compound & symmetry & system & observed & method & remark & result \\
\hline
Al$_{4}$Si$_{3}$O$_{12}$ & P2$_{1}$2$_{1}$2 & - & - & r2SCAN meta-GGA & - & average volume per atom 9 Å3/atom \\
YAgSn & F$\bar{4}$3m & - & - & r2SCAN meta-GGA & - & bulk modulus 77 GPa \\
HfGeO4 & C2 & - & - & r2SCAN meta-GGA & - & crystallographic density D$_{x}$ 8.40 g/cm3; formation energy with respect to competing phases 45 meV per atom; atomisation energy per atom 6.38 eV/atom \\
KLiAgSbS$_{4}$ & P$\bar{4}$2$_{1}$m & - & - & HSE06 hybrid DFT & - & calculated band gap 2.3 eV \\
HfSnO$_{3}$ & R$\bar{3}$ & - & - & the study of doping limits (r2SCAN+rVV10, against HSE06's band edges) & - & p-type pinning energy relative to the VBM 0.34 eV \\
Sc$_{2}$Pd$_{6}$B & R$\bar{3}$m & - & - & r2SCAN meta-GGA & - & average volume per atom 15 Å3/atom \\
GaRhV2O8 & C2/m & (11-2) surface, on: cation & - & r2SCAN+U & - & cation-site H$_{2}$O adsorption energy -1.79 eV; cation-site NH$_{3}$ adsorption energy -2.44 eV; E$_{ads}$(H$_{2}$O) − E$_{ads}$(NH$_{3}$) on a metal or metalloid ion 0.65 eV \\
Pt$_{3}$Rh$_{6}$Se$_{16}$ & P2/m & (001) facet & - & r2SCAN+rVV10 & - & work function Φ 5.5 eV \\
NdNiSi$_{2}$ & Cmcm & - & - & r2SCAN meta-GGA & - & shear elastic modulus 74 GPa; Young's modulus E 184 GPa \\
SrCa$_{2}$N$_{2}$ & C2/m & (20$\bar{1}$) facet & - & r2SCAN meta-GGA & - & surface formation energy 0.6 J/m^2 \\
KMgAs & P4/nmm & (100) facet, atoms: as cut & - & r2SCAN+rVV10 & - & ionization energy (IE) calculated with a semilocal XC functional 4.15 eV; electron affinity (semilocal DFT) 2.08 eV \\
Ca4Mg5V6O24 & I4122 & (101) surface & - & r2SCAN meta-GGA & - & surface formation energy 1.0 J/m^2 \\
InGa2N3 & Cmc21 & - & - & HSE06 hybrid DFT & - & calculated E$_{g}$^dir 2.19 eV; calculated band gap including spin-orbit coupling 2.19 eV; crystallographic density D$_{x}$ 6.52 g/cm3; formation energy with respect to competing phases 38 meV per atom \\
Ag2S2O7 & C2/c & (010) surface & - & r2SCAN+rVV10 & - & surface formation energy 0.3 J/m^2 \\
tin tungstate & P2$_{1}$3 & - & bulk modulus 22.9 GPa (powder, synchrotron XRD in a diamond-anvil cell) & GGA-PBEsol & - & bulk modulus 19 GPa \\
GdIn$_{3}$Ga$_{8}$F$_{36}$ & P3 & - & - & r2SCAN meta-GGA & the magnetic order is undecided & maximum local magnetic moment 6.83 μB; magnetic polarization J 0.13 T; energy gain of the FM state over the most stable alternative spin configuration 0.0 meV per magnetic atom \\
Cs$_{3}$SbSe$_{4}$ & Pnma & - & - & HSE06+D3 & - & calculated E$_{g}$^dir 2.65 eV; calculated band gap including spin-orbit coupling 2.61 eV; crystallographic density D$_{x}$ 4.58 g/cm3; formation energy with respect to competing phases -45 meV per atom \\
Y4GaZrS4 & I4/m & (110) surface & - & GGA-PBEsol & - & work function Φ 2.5 eV \\
Ba$_{3}$Pb$_{2}$(BO$_{3}$)$_{3}$Br & C222$_{1}$ & - & - & HSE06 hybrid DFT & - & calculated band gap 4.2 eV \\
Ca$_{4}$ScGaAl$_{2}$O$_{10}$ & P2$_{1}$/c & - & - & HSE06 hybrid DFT & - & average volume per atom 12 Å3/atom \\
NiTi(PO$_{4}$)$_{2}$ & C2/m & - & - & r2SCAN+U & - & crystallographic density D$_{x}$ 3.80 g/cm3; formation energy with respect to competing phases 30 meV per atom \\
HfTaC$_{2}$ & P6$_{3}$/mmc & - & - & r2SCAN meta-GGA & - & magnetization M 0.0 μB/atom \\
Hf2GeSeS4 & R3m & - & - & r2SCAN meta-GGA & - & E$_{f}$ -1.4 eV/atom \\
TlMg$_{4}$In$_{7}$S$_{16}$ & P2/m & - & - & r2SCAN meta-GGA & - & average volume per atom 22 Å3/atom \\
NaSr$_{2}$Ni$_{4}$Al$_{2}$Si$_{2}$ & P4/mmm & - & - & r2SCAN meta-GGA & - & E$_{f}$ -0.5 eV/atom \\
TaVO$_{4}$ & P2/c & (110) facet & - & r2SCAN+rVV10 & - & surface formation energy 1.6 J/m^2 \\
TlY$_{3}$O$_{6}$ & Ia$\bar{3}$ & neutral missing O atom, O-rich growth conditions & - & HSE06 hybrid DFT & - & defect formation energy 3.2 eV \\
Al$_{3}$O$_{4}$ & P2$_{1}$/m & - & - & r2SCAN+rVV10 & with most of the surface rearranged & relative area of the most exposed facet family in the Wulff construction 70 %; flatness of the equilibrium crystal shape 3.8 \\
Mn$_{3}$CoAs$_{4}$ & P$\bar{3}$m1 & (10$\bar{1}$2) facet & - & r2SCAN meta-GGA & - & surface formation energy 0.9 J/m^2 \\
Ca$_{2}$Mo$_{3}$O$_{8}$ & P6$_{3}$mc & - & - & HSE06 hybrid DFT & - & E$_{f}$ -2.3 eV/atom \\
Mg6Zn14UTe3O32 & #5 & - & - & HSE06 hybrid DFT & - & average volume per atom 11 Å3/atom \\
BaTbCuSeS$_{2}$ & Pnma & (101) facet & - & r2SCAN meta-GGA & - & surface formation energy 0.5 J/m^2 \\